According to SevenNet-l3i5 (machine-learned potential), FeNi3B2 (Fmm2) has a ΔHf of -0.30 eV per atom.
At the PET-OMat-S (machine-learned potential) level, Zr4Co2FeNiIn2 (Amm2) shows a Hill-averaged shear modulus GH of 52.55 GPa, a Hill-averaged Young's modulus of 137.9 GPa, a maximum zone-centre vibrational frequency of the computational cell of 218.4 cm⁻¹ and an E_mix (ref. Zr2CoNiIn and Zr2CoFeIn, both Cmmm) of 13.07 meV/atom.
According to r2SCAN+rVV10, Tl2VCS(11-20) (P-6m2, no. 187) (6.8 Å slab) has a theoretical band gap of 0.00 eV.
According to DFT-PBEsol, rutile-type ZrO2(100) (9.8 Å slab) has a CBM depth below vacuum of 3.71 eV. In experiments on ZrO2 (phase not stated), the electron affinity is 2.5 eV.
According to rVV10, BAs (P6_3/mmc, no. 194) has a volume of 19.0 Å^3/atom. Measurements on BAs (F-43m) find a volume of 13.63 Å³/atom (diffraction).
According to HSEsol, PbSi3C4(11-20) (P3m1, no. 156) (8.1 Å slab) has a CBM depth below vacuum of 3.92 eV.
At the PBE+D3(BJ) level, a two-dimensional (2D) nanosheet of CeLaTeI2 (R3m, no. 160) (1L nanosheet) shows a cleaving energy of 0.26 J/m2.
According to DFT-PBEsol, InScAl2O6 (P21/c) has a shortest interatomic distance d_min of 1.768 Å.